Simulation summary

| formula | symmetry | system | method | remark | formation energy from the elements [eV atom⁻¹] | measured |
|---|---|---|---|---|---|---|
| Ag3Sb | Pmmn, #59 | - | DFT (PBE) | doubtful: it includes the strain energy of another functional's geometry | 0.05 | formation enthalpy 0.841 kJ/mol (extrapolated from 350–500 K, at 298 K, by a solid-state galvanic cell) |
| Pb2AlTaO6 | P4/mmm, #123 | - | r2SCAN meta-GGA | - | -2.50 | - |
| In4PN3 | P-43m | - | DFT (PBEsol) | - | 0.07 | - |
| Al2PAs | Cm | - | PET-OMat-S (machine-learned potential) | - | -0.55 | - |
| ordered RuNiGe0.75Si1.25 | Pm, #6 | - | MACE-MPA-0 (machine-learned potential) | - | -0.44 | - |
| ZrMoS5 | I4mm, #107 | - | DFT (PBE) | - | -0.49 | - |
| ordered Hf0.25Ti0.75N | Pm-3m, #221 | - | r2SCAN+SOC | doubtful: it includes the strain energy of another functional's geometry | -1.90 | - |
| MoS2 (molybdenum disulfide) | - | freestanding sheet | DFT (PBE) | - | -0.72 | - |
| MgSnO2 | P4mm, #99 | - | vdW-DF-cx | - | -1.93 | - |
| MgAl2O4 | Cmcm | - | DFT (PBEsol) | - | -3.01 | MgAl2O4 (spinel, Fd-3m): formation enthalpy -549.5 kcal/mol (298.15 K, activity-corrected Al-Mg melt equilibrium) |
| InAlPBi | Pm | - | PET-OMAD-S+D3(BJ) (machine-learned potential) | - | 0.01 | - |
| HgZnS2 | P3m1 | - | DFT (PBE) | - | -0.48 | - |
| Fe3Ir2Co3Ga2 | P4mm | - | DFT (PBE) | - | -0.17 | - |
| TaNbO5 | I4mm, #107 | - | DFT (PBEsol) | - | -2.69 | - |
| BiSb3Te6 | - | sheet | revPBE | doubtful: it includes the strain energy of another functional's geometry | -0.14 | - |
| WMo2VS8 | Pmm2, #25 | - | DFT (PBEsol) | doubtful: it includes the strain energy of another functional's geometry | -0.96 | - |